Pb(IO3)2 (C2/c); DFT-PBE; volume per atom: 18.0 Å³ per atom
OsB2 (P63/mmc); DFT (r2SCAN); volume per atom: 9.0 Å³ per atom; vs observed: OsB2 (Pmmn): volume = 9.18 Å³/atom (diffraction)
K2RuBr6 (C2/m); r2SCAN+rVV10; volume per atom: 29.4 Å³ per atom
CsCl-type AlOs; DFT-PBE; volume per atom: 13.8 Å³ per atom
MgCu4Sn (F-43m); DFT (r2SCAN); volume per atom: 14.2 Å³ per atom
CsAg2F7 (Pmc21); DFT (r2SCAN); volume per atom: 18.0 Å³ per atom
AlGeO6Sb (P312, no. 149); DFT (r2SCAN); volume per atom: 9.8 Å³ per atom
Bi2Cs5Cu (R-3m, no. 166); DFT (r2SCAN); volume per atom: 46.9 Å³ per atom
Co4Ge3La2Sn (P4mm, no. 99); DFT (r2SCAN); volume per atom: 18.0 Å³ per atom
CdSnSr (P63mc, no. 186); DFT-PBE; volume per atom: 29.8 Å³ per atom
Ag2BaO4 (Fmmm, no. 69); DFT (r2SCAN); volume per atom: 17.3 Å³ per atom
CsCuPr2Te4 (Cmcm, no. 63); DFT-PBE; volume per atom: 36.2 Å³ per atom
K2NiF4-type MnO4Sr2; r2SCAN+U; volume per atom: 12.8 Å³ per atom; vs observed: volume = 12.80 Å³/atom (diffraction)
IrScY2 (P21/c, no. 14); DFT-PBE; volume per atom: 25.3 Å³ per atom
Pb3PtRb (P63/mmc, no. 194); r2SCAN+rVV10; volume per atom: 30.4 Å³ per atom
C2NiOSc4 (Pmma, no. 51), ISPIN = 1; DFT (r2SCAN); volume per atom: 13.7 Å³ per atom
WNiSi (Cmcm), no spin; DFT (r2SCAN); volume per atom: 12.1 Å³ per atom
Au2Ti4N3 (P-3m1); DFT (r2SCAN); volume per atom: 12.1 Å³ per atom
Co2O13V4 (C2/m, no. 12); r2SCAN+U; volume per atom: 12.5 Å³ per atom
CrH6Zr2 (I4/mmm, no. 139), ISPIN = 1; DFT (r2SCAN); volume per atom: 7.9 Å³ per atom
CsO6PS (P21/m, no. 11); DFT (r2SCAN); volume per atom: 14.9 Å³ per atom
Eu2GeS4 (P21, no. 4); DFT (r2SCAN); volume per atom: 25.8 Å³ per atom; vs observed: Eu2GeS4 (P21/m): volume = 24.56 Å³/atom (diffraction)
Ni4NpSi (Cmmm, no. 65); DFT (r2SCAN); volume per atom: 13.4 Å³ per atom
vanadium(III) oxyfluoride (Pmmn, no. 59); r2SCAN+rVV10; volume per atom: 10.7 Å³ per atom
Sc2WB6 (P63/mmc); DFT-PBE; volume per atom: 9.3 Å³ per atom
Be2Cu7Si7Y4 (P1, no. 1); DFT-PBE; volume per atom: 15.4 Å³ per atom
IrUZn (P-62m, no. 189); DFT (r2SCAN); volume per atom: 18.7 Å³ per atom
copper manganese arsenide (P-62m, no. 189); DFT (r2SCAN); volume per atom: 15.2 Å³ per atom
KEuO2 (R-3m); hybrid DFT (HSE06); volume per atom: 16.9 Å³ per atom
B11 CuTi; DFT (r2SCAN); volume per atom: 14.1 Å³ per atom; vs observed: volume = 14.22 Å³/atom (diffraction)
BrI2Zr (C2/m, no. 12); DFT (r2SCAN); volume per atom: 37.5 Å³ per atom
FeRbS2 (C2, no. 5); r2SCAN+rVV10; volume per atom: 25.0 Å³ per atom